Calculated properties

| Formula | Space group | Theory | Mean atomic volume [Å3/atom] | expt. |
|---|---|---|---|---|
| monoclinic RbAl(SeO4)2 | C2/m | r²SCAN | 16.0 | - |
| tetragonal TmPt2Si2 | P4/nmm | PBE | 17.2 | TmPt2Si2 (I4/mmm): volume = 16.73 Å³/atom (diffraction) |
| triclinic Si2N2H3Cl13 | P1 | r2SCAN+D4 | 24.5 | - |
| hexagonal Cs2CdGe | P63/mmc | r²SCAN | 54.9 | - |
| triclinic MgHfTa2O6 | P1 | PBE | 11.7 | - |
| hexagonal RbKO | P-62m | r2SCAN+rVV10 | 20.6 | - |
| cubic TiRh7 | Fm-3m | PBE | 14.1 | - |
| cubic Cs2NaSbF6 | Fm-3m | r2SCAN+rVV10 | 18.2 | - |